Q: What does DFT-r2SCAN give for the (11-2) surface of Th2NiRu intermetallic in P2_1/m (spin-paired calculation)?
A: The electron work function is 3.3 eV.

Task: estimate the DFT-r2SCAN result for the (011) surface of monoclinic FeNbO4 in P2/c.
Answer: E_surf 1.0 J m-2

Task: estimate the r2SCAN+rVV10 result for K2PbCr2O8 in R-3m.
Answer: electron effective mass for density of states calculations 6.09 m₀, density of states effective mass of holes mdh 15.34 m₀, minimum CB to CB+1 separation ΔE_min around the CBM 0.00 eV, electron effective mass in the lightest direction 1.33 m₀, energy separation between the CBM and the opposite-spin conduction band edge 0.00 eV and splitting between the lowest and next conduction bands at the conduction band minimum 0.00 eV

Task: estimate the r2SCANh result for the barium nickel oxide Ba3NiO4 in R-3.
Answer: calculated minimum direct band gap 2.97 eV, D_calc 6.02 g/cm³ and decomposition energy ΔEd (compound minus competing phases) 21 meV per atom

Task: estimate the DFT-r2SCAN result for ScZr4N6 in C2/m.
Answer: net magnetic moment μ 0.0 μ_B/atom

Task: estimate the the study of doping limits (r2SCAN, against HSE06's band edges) result for Ga10Si2O19 in Cmc21.
Answer: n-type doping limit below the conduction band minimum 1.03 eV

Task: estimate the DFT-r2SCAN result for the (11-20) surface of C14 Laves phase Tc2Zr.
Answer: E_surf 2.6 J m-2

Q: What does r2SCAN+rVV10 give for the bismuth gallium telluride BiGaTe2 in R3m?
A: The degree of elongation of the equilibrium particle shape is 1.

Task: estimate the DFT-r2SCAN result for the (001) surface of strontium cobalt gallium silicide Sr2Co4GaSi3 in P4mm.
Answer: Ead (intact H2, r2SCAN) -0.11 eV

Task: estimate the the study of doping limits (r2SCAN+rVV10, against HSE06's band edges) result for rock-salt PbTe in Fm-3m.
Answer: n-type doping limit below the conduction band minimum 0.059 eV and VBM-referenced Fermi energy at the hole-doping limit -0.32 eV

Q: What does a search for surface states (r2SCAN+rVV10) give for chalcopyrite As2GeMg (remark: may differ on a face or cut of like energy)?
A: The calculated intrusion of empty surface bands into the bulk gap is 0.40 eV, the calculated energy by which filled surface states extend into the bandgap is 0.00 eV and the calculated combined extension of occupied and unoccupied surface states into the gap is 0.40 eV.

Q: What does DFT-r2SCAN give for cubic Na3PSe4 in I-43m?
A: The E_f is -0.9 eV atom⁻¹.

Q: What does r2SCAN, from the Fermi surface give for ZrTa3C4 in I4/mmm?
A: The mean plasma frequency is 6.96 eV.

Task: estimate the DFT-r2SCAN result for Gd2CoSi2 in C2/m.
Answer: V/N 19 Å³/atom
As measured, Gd2CoSi2 (C2/m) has a volume of 19.35 Å³/atom (diffraction).

Task: estimate the DFT-r2SCAN result for the zirconium osmium phosphide ZrOsP in Pnma.
Answer: V/N 15 Å³/atom

Q: What does r2SCAN+rVV10 give for the hafnium titanium oxide HfTiO4 in P2_12_12?
A: The net magnetic moment μ is 0.0 μ_B/atom.